formula, symmetry, case, theory, remark, result, measured
FeNi4, C2/m, +1.6% uniaxial strain along [100], DFT (PBE), -, net spin moment 1.02 μB per atom, "unstrained Fe0.2Ni0.8 (alloy, Fm-3m): saturation moment per atom 1.04 μB"
argutite (GeO2), -, started as rutile, DFT (PBEsol), -, εs 13.9, "static permittivity 14.5 (single crystal, in the basal plane, infrared reflectance)"
Al1 In1 P1 Sb1, "P-4m2, No. 115", -2% uniaxial strain along [100], B3PW91, -, computed band-gap energy 1.14 eV, -
Zn2HfZrO6 (zinc hafnium zirconium oxide), "P4/mmm, No. 123", -, DFT (PBE), doubtful, density of states within about 0.2 eV of the Fermi energy 0.229 states/eV per atom, -
Pb2SbVO6, Pmm2, -, DFT (PBEsol), -, density of states within about 0.2 eV of the Fermi energy 0.243 states/eV per atom; spin polarisation in the vicinity of the Fermi level 65.74 %; largest local magnetic moment (spin contribution) 0.663 Bohr magnetons, -
PbPd3Te4 (lead palladium telluride), "Pmmm, No. 47", -, LAK, -, density of states within about 0.2 eV of the Fermi energy 0.297 states/eV per atom, -
TiNi2AuZn2 intermetallic, "P4mm, No. 99", -, r2SCAN+SOC, -, density of states within about 0.2 eV of the Fermi energy 0.696 states/eV per atom, -
Bi2 O2 Se1, "I4/mmm, No. 139", -, DFT (PBEsol), -, G_VRH 34.72 GPa; E_VRH 91.98 GPa; elastic stiffness coefficient c11 164.3 GPa; elastic stiffness coefficient c12 78.65 GPa; elastic stiffness coefficient c13 47.76 GPa, Young's modulus 59.9 GPa
ordered In0.625Ga0.375N, "P-4, No. 81", -, PET-OMAD-S (machine-learned potential), -, G_VRH 63.24 GPa; E_VRH 165.9 GPa; elastic stiffness coefficient c11 199.3 GPa; elastic stiffness coefficient c12 120.3 GPa; elastic stiffness coefficient c13 123.0 GPa; elastic stiffness coefficient c33 190.5 GPa, -
La2ScAlO6, R-3, on the lattice of Y2ScAlO6, DFT (PBEsol), -, εs 25.4, -
ordered Sn0.25Si0.75O2, "C2/m, No. 12", -0.5% biaxial strain in the (100) plane, GLLB-SC, -, hole effective mass (harmonic mean over directions) 1.397 m₀, -
TiMoN, I-4m2, -, DFT (PBEsol), -, average volume per atom 11.7 Å3/atom, -
RuFe3C4 (ruthenium iron carbide), "R3, No. 146", -, PET-MAD-S 1.6 (machine-learned potential), -, average volume per atom 8.9 Å3/atom, -
Bi2 Ge1 Sn1 Te5, "R3m, No. 160", -, optB88-vdW, -, ΔEf -0.22 eV per atom, -
Rb2CsScF6 (rubidium cesium scandium fluoride), "I4/m, No. 87", +2.4% biaxial strain in the (110) plane, DFT (PBEsol), -, electron effective mass 0.51 m₀, -
Y3GaO6 (yttrium gallium oxide), "R3, No. 146", -, MACE-MPA-0+D3(BJ) (machine-learned potential), -, elastic stiffness coefficient c44 58.31 GPa; ν_VRH 0.329; longitudinal acoustic velocity (polycrystalline average) 6.431 km/s; polycrystalline shear wave velocity 3.247 km/s; ΘD (elastic) 457.4 K, -